Computed values

Calculations on zincblende cadmium sulphide with HSE06@PBE yield a calculated E_g (direct) of 2.024 eV. In the lab, CdS (F-43m) shows a band gap of 2.42 eV (sphalerite, 298 K).
With HSE06+D3(BJ), we obtain for indium(III) nitride (+3.6% biaxial strain in the (0001) plane) (remark: doubtful: the step to a band edge, which was taken from another method's bands, may not hold here) a calculated E_g (direct) of 0.494 eV. Experiment gives unstrained InN (P63mc) a band gap of 0.7 eV (approximate).
Calculations on copper indium sulfide in R-3m, No. 166 with PBE yield a calculated E_g (direct) of 0.981 eV. In experiments on CuInS2 (I-42d), the band gap is 1.5 eV (optical absorption and thermoreflectance).
Calculations on lead metaantimonate in P-31m, No. 162 (-1% biaxial strain in the (0001) plane) with HSE06@PBE yield a calculated E_g (direct) of 3.614 eV.
With rSCAN, we obtain for B2NP in P3m1, No. 156 a calculated E_g (direct) of 1.044 eV.
With r2SCAN, we obtain for table salt (+1.5% biaxial strain in the (001) plane, other dimensions held) a calculated E_g (direct) of 5.872 eV. Experimentally, unstrained NaCl (Fm-3m) has a band gap of 8.6 eV (298 K).
Calculations on ordered In0.5Ga0.5N in P-4m2, No. 115 (+2.4% uniaxial strain along [001]) with GLLB-SC yield a calculated E_g (direct) of 1.003 eV. Measurements on In0.5Ga0.5N (alloy, wurtzite, P63mc) find a band gap of 1.75 eV (film, 295 K, optical absorption).
Calculations on ScAlN2 in P3m1 with GW (G₀W₀@PBEsol) yield a calculated E_g (direct) of 4.569 eV.
With HSE06@PBE, we obtain for potassium selenide in Fm-3m, No. 225 (on the lattice of K2Te) a calculated E_g (direct) of 2.642 eV.
Calculations on ordered AlP0.5Sb0.5 in P-4m2, No. 115 (+2.4% uniaxial strain along [110]) with PBE0 yield a calculated E_g (direct) of 1.822 eV.
Calculations on chalcopyrite-type LiPN2 (+2% uniaxial strain along [100]) with HSE06@PBE yield a calculated E_g (direct) of 6.013 eV.
With HSE06, we obtain for aluminum antimonide a calculated E_g (direct) of 2.261 eV. In the lab, AlSb (F-43m) shows a smallest direct gap of 2.3 eV (300 K).